Calculated properties

We ran DFT-PBEsol on Cu2 Hg1 Se1 Si1 Te3 [Cm, No. 8] and found that its heat of formation is -0.12 eV/atom.
We ran PET-MAD-S 1.6 (machine-learned potential) on Al1 Ga3 Ge2 Rb4 Si2 [Imm2, No. 44] and found that its heat of formation is -0.18 eV/atom.
When K₂AuCoO₄ (potassium gold cobalt oxide) [Pm, No. 6] is calculated with DFT-r2SCAN, the heat of formation is -1.19 eV/atom.
We ran SCAN+rVV10 on Bi1 Sb1 Se1 Te2 [R3̄m, No. 166] and found that its heat of formation is -0.19 eV/atom.
When La2Ni2Ga [Immm] is calculated with DFT-r2SCAN, the heat of formation is -0.45 eV/atom.
We ran DFT-HSE06 on MnNi5Sn2N2 [I4/mmm] and found that its heat of formation is -0.12 eV/atom.
When the Mo-Pt compound MoPt₅ [Cmmm, No. 65] is calculated with SevenNet-0 (machine-learned potential), the heat of formation is -0.25 eV/atom.
When AlGaSe₃ (aluminum gallium selenide) [Cc, No. 9] is calculated with WC, the heat of formation is -0.68 eV/atom.
When the Ti-Cu-Al compound Ti₂CuAl₈ [P4/mmm, No. 123] is calculated with SevenNet-0 (machine-learned potential), the heat of formation is -0.38 eV/atom.
When the Y-Zn compound YZn₂ [Imma, No. 74] is calculated with OFR2 (remark: doubtful: it includes the strain energy of another functional's geometry), the heat of formation is -0.44 eV/atom. In experiments on it, the formation enthalpy is -143.8 kJ/mol, or -0.4968 eV/atom (powder, 298 K, zinc vapour pressure by dew point).
When Mg5InAl [P4/mmm] is calculated with DFT (LDA) (remark: doubtful: it includes the strain energy of another functional's geometry), the heat of formation is 0.03 eV/atom.
When B1 F1 Se1 [R3m, No. 160] is calculated with r2SCAN+D3(BJ), the heat of formation is -1.39 eV/atom.
We ran PET-MAD-S 1.6+D3(BJ) (machine-learned potential) on At8 Cd3 Zn1 [P3̄m1, No. 164] and found that its heat of formation is -0.68 eV/atom.
We ran DFT (LDA) on MgAl₂B₆ (magnesium aluminum boride) [P6/mmm, No. 191] (remark: doubtful: it includes the strain energy of another functional's geometry) and found that its heat of formation is -0.09 eV/atom.
When Al5 Ga2 P4 Sb3 [R3m, No. 160] is calculated with r2SCAN+D3(BJ) (remark: doubtful: it includes the strain energy of another functional's geometry), the heat of formation is -0.39 eV/atom.
When AgH4WNS4 [I-4] is calculated with SCAN+rVV10, the heat of formation is -0.46 eV/atom.
We ran DFT-r2SCAN on RhPt [Pmmn] and found that its heat of formation is -0.02 eV/atom.
We ran DFT-HSE06 on SrNi₂Si₂ (strontium nickel silicide) [I4/mmm, No. 139] (remark: doubtful: it includes the strain energy of another functional's geometry) and found that its heat of formation is -0.51 eV/atom.
We ran mBEEF on MgSn2S2Se [Immm] and found that its heat of formation is -0.65 eV/atom.
We ran DFT-r2SCAN on SnHfO3 [R3m] and found that its heat of formation is -2.70 eV/atom.
We ran DFT-r2SCAN on Mg5 S4 Se1 [C2/m, No. 12] and found that its heat of formation is -1.64 eV/atom.
We ran RPA@r2SCAN on YAgS2 [P3m1] and found that its heat of formation is -1.62 eV/atom.
We ran WC on Hg3SSe2 [P3m1] and found that its heat of formation is -0.31 eV/atom.
We ran DFT (LDA) on the La-Ni-Ag compound LaNi₃Ag₂ [Cmmm, No. 65] (remark: doubtful: it includes the strain energy of another functional's geometry) and found that its heat of formation is -0.16 eV/atom.